Simulation summary

| Formula | Space group | Case | lab value | Functional | Mean atomic volume [Å³/atom] |
|---|---|---|---|---|---|
| A15 GaNb3 | - | - | volume 17.21 Å³/atom (diffraction) | AM05 | 16.9 |
| chalcopyrite ZnGeSb2 | - | - | - | PBE0 | 28.6 |
| eta-manganese(II) nitride | - | (001) biaxial strain, ε = +3% | - | DFT-HSE06 | 11.9 |
| HgLi2Br4 | I-42m, #121 | - | - | r2SCAN+D4 | 28.5 |